Within r²SCAN, ThCo2Si2 (I4/mmm) is found to have a calculated electronic band gap of 0.00 eV. CaClI (P3m1, no. 156) was studied in G0W0 with spin-orbit coupling, where its calculated electronic band gap equals 6.13 eV. H6Na2Pt (Fm-3m, no. 225) was studied in DD-RSH-CAM with spin-orbit coupling, where its calculated electronic band gap equals 5.92 eV. Within HSE06, half-Heusler RhScTe is found to have a calculated electronic band gap of 1.01 eV. Within HSE06, O4Rb2W (C2/m, no. 12) is found to have a calculated electronic band gap of 6.17 eV. Within HSE06, BiInSe3 (R3m, no. 160) is found to have a calculated electronic band gap of 1.35 eV. Experiment gives BiInSe3 (alloy, R-3m) a band gap of 0.85 eV (film, optical). Within HSE06, ClINbS2 (P-1, no. 2) is found to have a calculated electronic band gap of 2.27 eV. AlHfF7 (Cmme) was studied in DD-r2SCANH with spin-orbit coupling, where its calculated electronic band gap equals 12.02 eV. Within DD-r2SCANH with spin-orbit coupling, RaI2 (Fm-3m) is found to have a calculated electronic band gap of 5.72 eV. AgInSiTe4 (I-4, no. 82) was studied in HSE06, where its calculated electronic band gap equals 1.86 eV. Within HSE06, BaPt(CN)4 (P4/mmm) is found to have a calculated electronic band gap of 3.49 eV. Li2MgSb (Fm-3m, no. 225) was studied in r²SCAN, where its calculated electronic band gap equals 0.00 eV. Within r²SCAN, Sc7Zr8Al5 (P4/m) is found to have a calculated electronic band gap of 0.00 eV. Within r²SCAN, MoO6Sr3 (R-3, no. 148) is found to have a calculated electronic band gap of 2.73 eV. BrCl5Lu2O (Cm, no. 8) was studied in rev-vdW-DF2, where its calculated electronic band gap equals 2.33 eV. Within DD-r2SCANH, alpha-V2O5 (Pmmn) is found to have a calculated electronic band gap of 3.73 eV. When it is measured, the optical gap is 2.31 eV (powder, diffuse reflectance). B2BaF8 (C2/m, no. 12) was studied in HSE06, where its calculated electronic band gap equals 10.76 eV. RaB2C2 (I4/mcm) was studied in HSE06, where its calculated electronic band gap equals 0.39 eV. Within r²SCAN, Nb7Sc (P4/mmm, no. 123) (NM calculation) is found to have a calculated electronic band gap of 0.00 eV. Within r2SCANh, Ca3N4NaNb (P-1, no. 2) is found to have a calculated electronic band gap of 2.63 eV. Within HSE06, K2O3S (P-3m1, no. 164) is found to have a calculated electronic band gap of 6.38 eV. Within r2SCAN+rVV10, Sc2Rh6C (Fm-3m) is found to have a calculated electronic band gap of 0.00 eV. Within r²SCAN, Pt5CdSb (P4/mmm) is found to have a calculated electronic band gap of 0.00 eV. Within DD-r2SCANH with spin-orbit coupling, rhombohedral LaOF (R-3m) is found to have a calculated electronic band gap of 7.20 eV.